DFT results

## Ba2SrCaTe4 (P2/m)
TPSSh results
theoretical energy gap: 2.2 eV

## TaMn4Au (F-43m)
TM results
DOS near EF (about ±0.2 eV): 1.287 states/eV per atom
spin polarization ratio near the Fermi energy: 54.88 %
largest on-site spin moment: 0.593 μB

## hexagonal Ni5Sn (P-62m)
DFT-PBEsol results
DOS near EF (about ±0.2 eV): 1.399 states/eV per atom
spin polarization ratio near the Fermi energy: -14.36 %
polycrystalline shear modulus in the Voigt-Reuss-Hill approximation: 70.82 GPa
E_VRH: 190.2 GPa
stiffness matrix element C11: 298.6 GPa
stiffness matrix element C12: 167.3 GPa

## KNdO2 (R-3m)
MS-PBEl results
theoretical energy gap: 0.0 eV

## monoclinic InIrS4 (P2/m)
DFT-r2SCAN results
ρ_calc: 6.182 g/cm³
mean nearest-neighbor separation: 2.327 Å
a: 4.520 Å
lattice constant b: 3.645 Å
unit cell dimension c: 7.187 Å
lattice parameter β (conventional cell): 99.09 °

## TiPbSe (P4/nmm), on the lattice of TiGeSe
DFT-r2SCAN results
DOS near EF (about ±0.2 eV): 0.429 states/eV per atom

## wurtzite-kesterite Cu2S4SiZn, -1.5% strain applied along the [100] axis
DFT-HSE06 results
volume per atom: 18 Å^3/atom
experiment: unstrained Cu2S4SiZn (Pmn21): volume = 18.26 Å³/atom (296 K, diffraction)

## cubic Ge6Ir7Y4 (Im-3m)
DFT-r2SCAN results
DOS near EF (about ±0.4 eV): 0.346 states/eV per atom
polycrystalline shear modulus in the Voigt-Reuss-Hill approximation: 104.9 GPa
E_VRH: 261.2 GPa
stiffness matrix element C11: 295.0 GPa
stiffness matrix element C12: 108.3 GPa
stiffness matrix element C44: 113.5 GPa